Calculated properties

BeMo₃Hf₃As₂ (space group P-62m) by DFT-PBEsol -> cell volume per atom 15.9 Å3/atom
TcMg₂LiN₄ (space group Pnma) by DFT (r2SCAN) -> cell volume per atom 12.7 Å3/atom
AlCuS₂ (space group P-3m1) by r2SCAN+rVV10 -> cell volume per atom 18.8 Å3/atom; vs experimental value: AlCuS2 (I-42d): volume 18.57 Å³/atom (diffraction)
Au₂Sr₃Te₂ (space group R-3m) by DFT (r2SCAN) -> cell volume per atom 32.6 Å3/atom